With HSE06+D3, we obtain for fluorite-type LuH2 a volume of 10.1 Å³/atom. Measurements on LuH2 (Fm-3m) find a volume of 10.62 Å³/atom (diffraction).
Calculations on spinel LiTi2O4 with revPBE yield a net moment of 0.00 μB/atom.
Calculations on rock-salt BaSe with HSE06+D3 yield a highest phonon at Γ with LO-TO splitting of 181 cm⁻¹ and a LO phonon at Γ of 181 cm⁻¹. Experiment gives it a zone-centre LO phonon of 156 cm⁻¹.
With r2SCAN0, we obtain for hexagonal MgB2 an energy of formation of -0.15 eV/atom. In experiments on it, the formation enthalpy is -13.3 kcal/mol (298 K).
Calculations on ScSI [Pmmn] (at the r2SCAN+rVV10 geometry) with G0W0@r2SCAN yield a calculated band gap of 3.37 eV.
With r2SCANh, we obtain for GdAlO3 perovskite a volume of 10.3 Å³/atom. As measured, it has a volume of 10.38 Å³/atom (295 K, diffraction).
With LAK, we obtain for WOCl4 [I4] a lattice constant a of 8.457 Å and a lattice constant c of 3.995 Å. Measurements on WOCl4 (I4) find a = 8.48, c = 3.995 Å (crystal structure determination).
Calculations on vacancy-ordered double perovskite Cs2TeBr6 [Fm-3m] with r2SCAN-L yield a volume of 37.1 Å³/atom. When it is measured, the volume is 35.85 Å³/atom (diffraction).